Computed values

| Compound | Space group | Case | Method | Remark | Average volume per atom [A^3/atom] | experiment |
|---|---|---|---|---|---|---|
| Pd2AuIn4 | C2/m, no. 12 | - | DFT-HSE06 | - | 21.8 | - |
| Mg2RuGa3 | R-3m, no. 166 | - | DFT-r2SCAN | - | 16.4 | - |
| LaAgCuZn3 | P-6m2, no. 187 | - | DFT-PBEsol | - | 17.6 | - |
| HgZn3S4 | Cm | - | r²SCAN+D3(BJ) | - | 20.7 | - |
| L12 TiPt3 | Pm-3m | +1% uniaxial strain along [111] | DFT-r2SCAN | - | 15.1 | unstrained TiPt3 (Pm-3m): volume 14.80 Å³/atom (diffraction) |
| Ni6InSn5 | R32, no. 155 | - | BEEF-vdW | - | 18.0 | - |
| GeS2 | P3121 | -0.75% biaxial strain in the (0001) plane | CHGNet 0.3.0 (machine-learned potential) | - | 23.1 | unstrained GeS2 (I-42d): volume 22.88 Å³/atom (diffraction) |
| CdIn2Te2Se2 | C2, no. 5 | - | r²SCAN+D3(BJ) | - | 32.1 | - |
| Ti2Zn | P63/mmc, no. 194 | - | r²SCAN+D3(BJ) | doubtful: a missing or small moment may come from starting with too little spin, or none | 15.6 | - |
| ordered Si1.5Ge0.5C | Cm, no. 8 | - | DFT (LDA) | - | 13.4 | - |
| CoIr3Sb4Te4 | R3, no. 146 | -1.2% equibiaxial strain in (0001) | DFT-r2SCAN | - | 21.5 | - |
| copper(I) tetrabromoaluminate | I-4, no. 82 | - | DFT-r2SCAN | - | 29.5 | CuAlBr4 (P-42c): volume 29.04 Å³/atom (293 K, diffraction) |
| rubidium tellurite | P321, no. 150 | -0.75% equibiaxial strain in (0001) | r²SCAN+SOC | - | 22.7 | unstrained Rb2TeO3 (C2/m): volume 22.73 Å³/atom (diffraction) |
| EuAl2GaSi | I4mm | - | DFT-PBEsol | - | 18.9 | - |
| Sc2Ni2Ge | Immm | - | HSE03 | - | 15.7 | - |
| MgCd2Se3 | Cmc21, no. 36 | - | WC | - | 27.4 | - |
| LaY2Ga | Pmm2, no. 25 | - | DFT-PBEsol | - | 27.4 | - |
| Na2AcYS4 | P2/m, no. 10 | - | DFT-r2SCAN | - | 25.1 | - |
| BaPbSSe | R3m | - | DFT-r2SCAN | - | 31.4 | - |
| strontium nickelate | P63mc, no. 186 | - | DFT-HSE06 | - | 12.1 | - |
| CuAuZnGeSe4 | I-4, no. 82 | - | PET-MAD-S 1.6 (machine-learned potential) | - | 23.1 | - |
| B20 NiSi | P213 | - | DFT (LDA) | - | 10.9 | NiSi (Pnma): volume 12.10 Å³/atom (diffraction) |
| TiSeTe | F-43m, no. 216 | - | DFT (LDA) | - | 23.3 | - |
| Zr3Ti3Ge2P | P-62m, no. 189 | - | DFT-r2SCAN | - | 17.5 | - |